Calculated properties

Formula & Space group & System & Functional & Remark & Net magnetic moment [μB/atom] & experiment \\
\hline
erbium iron oxide (ErFeO3) & Pnma & - & DFT (LDA) & 4f moments left out & 0.20 & - \\
C15 TaCo2 & Fd-3m & - & DFT-HSE06 & in its own antiferromagnetic order & 0.00 & - \\
C15 LuRh2 & Fd-3m & - & revPBE+D3 & - & 0.00 & - \\
A15 GeV3 & - & - & MS2 & - & 0.12 & - \\
MoI2 & Cmce & - & HSEsol & - & 0.00 & - \\
double hexagonal close-packed La & - & - & SCAN & - & 0.00 & - \\
chromium carbide (Cr23C6) & Fm-3m & - & vdW-DF-cx & - & 0.00 & - \\
NaCl-type SmTe & - & 4f electrons in the valence & LDA+U & - & 3.00 & - \\
L21 Cu2InMn & - & - & BLYP & - & 0.94 & saturation moment per atom 1 μB (moment per Mn) \\
CaCu5-type LaNi5 & - & - & revTPSS & - & 0.25 & - \\
GdH2NO5 & P2_1 & - & vdW-DF3-opt2 & in its own antiferromagnetic order & 0.00 & - \\
CuHgO6Se2 & P2_1/c & - & optB86b-vdW & in its own antiferromagnetic order & 0.00 & - \\